| Formula | Space group | Case | Functional | Remark | Mean atomic volume [Å^3/atom] | lab value |
|---|---|---|---|---|---|---|
| LiSr2LaTi4O12 | I4/mmm | - | SevenNet-l3i5 (machine-learned potential) | - | 12.0 | - |
| MnP-type iron monophosphide | - | - | MACE-MPA-0 (machine-learned potential) | - | 10.6 | volume = 11.80 Å³/atom (diffraction) |
| NbMoN2 | Pmm2 | -3.6% equibiaxial strain in (001) | DFT (PBE) | - | 10.0 | - |
| ordered Hf0.25Ti0.75Si | P2_1/m | uniaxially strained by -0.75% along [100] | r2SCAN meta-GGA | - | 15.3 | - |
| Ta7Mn3B8 | P6/mmm | - | DFT (PBE) | - | 10.9 | - |
| MnPdPtCo | P4mm | - | DFT (PBE) | - | 13.9 | - |
| Fe5Ni | P-6m2 | - | MACE-MPA-0 (machine-learned potential) | not the ground state | 11.5 | - |
| NiBN2 | P-3m1 | P = 8 GPa | rev-vdW-DF2 | - | 8.6 | - |
| ordered ZnSe0.25S0.75 | P-43m | - | r²SCAN+D4 | - | 20.1 | - |
| LiLaTiNbO6 | F-43m | - | DFT (PBEsol) | - | 12.0 | - |
| Au3Ge | Fm-3m | - | DFT (PBEsol) | - | 17.5 | - |
| GaP (gallium phosphide) | P-6m2 | - | GFN1-xTB (tight binding) | - | 19.5 | GaP (F-43m): volume = 20.24 Å³/atom (diffraction) |